## SnZrS₂Se₂ (space group Cm), ε_biax = -2.4% in the (100) plane
r2SCAN+D3(BJ) results
computed energy gap: 0.00 eV

## GeSi₂O₆ (space group C2)
GW (G₀W₀@PBE) results
computed energy gap: 7.58 eV

## Al₈Te₂Se₅S (space group Pm), uniaxial [100] strain of +1.5%
PBE+D3(BJ) results
computed energy gap: 0.92 eV

## Zn₃MgO₄ (space group I4̄2m)
GLLB-SC results
computed energy gap: 3.19 eV
experimental value: Mg0.25Zn0.75O (alloy, wurtzite, P63mc): band gap = 3.8 eV (film, 300 K, optical absorption)